Simulation summary

As measured, InP (zinc blende (B3), F-43m) has a highest zone-centre phonon of 306.9 cm⁻¹ (confocal micro-Raman). Within PET-OMat-S (machine-learned potential), rock salt indium phosphide (Fm-3m) (remark: without LO-TO splitting) is found to have a highest-frequency Γ mode without LO–TO splitting of 131 cm-1.

Al3Rh5 (Cmmm) was studied in PBEsol, where its Debye temperature (elastic) equals 428.3 K.

Within HSE06, Lu4Se3O4 (Amm2) is found to have a volumetric mass density of 8.800 g/cc, a nearest-neighbor distance averaged over all atoms of 2.312 angstrom, a unit-cell edge length a of 8.214 angstrom, a cell length b of 3.762 angstrom, a c-axis length of 12.22 angstrom and a ⟨dNN⟩ (Lu site, 4-fold coordination) of 2.221 angstrom.

In3Au2 (P-3m1) was studied in PBEsol, where its minimum optical phonon frequency ω_min at the Γ point (imaginary modes negative) equals 44.72 cm-1, its ρph(300 K) in the ab plane equals 15.16 μΩ-cm, its phonon-limited resistivity along the c axis at room temperature equals 18.63 μΩ-cm, its λ equals 0.768 and its conduction-electron mean free path at room temperature equals 7.198 nm.

Al3Sc2GaN6 (P3m1) was studied in r²SCAN, where its volume equals 10 Å^3/atom.

BiZrLa (P4/nmm) was studied in WC, where its calculated energy band gap equals 0.0 eV.

Th2NPO (P3m1) was studied in HSE06 (remark: doubtful: it includes the strain energy of another functional's geometry), where its E_f equals -2.5 eV per atom.

Ga3PSb2 (P3m1) was studied in PET-OMat-S+D3(BJ) (machine-learned potential), where its volume equals 26 Å^3/atom.

Within optB88-vdW, PtCaP (I41md) is found to have a volume of 20 Å^3/atom.

Within PBEsol, ZnMgTe2 (R3m) (biaxial ε∥ = +1.5%, (0001) plane) is found to have a volume of 31 Å^3/atom.

Ga2BP3 (P3m1) (biaxial ε∥ = -1.5%, (0001) plane) was studied in r²SCAN, where its minimum optical phonon frequency ω_min at the Γ point (imaginary modes negative) equals 84.00 cm-1, its κl,avg (300 K) equals 39.10 W/(m·K), its κ_lat ⊥ c at room temperature equals 38.92 W/(m·K), its lattice thermal conductivity parallel to c (300 K) equals 39.45 W/(m·K) and its lattice thermal conductivity (κxx + κyy + κzz)/3 at room temperature with one isotope per element equals 41.64 W/(m·K).

MoV2S5Te (P3m1) was studied in HSE06+D3(BJ), where its E_f equals -1.0 eV per atom.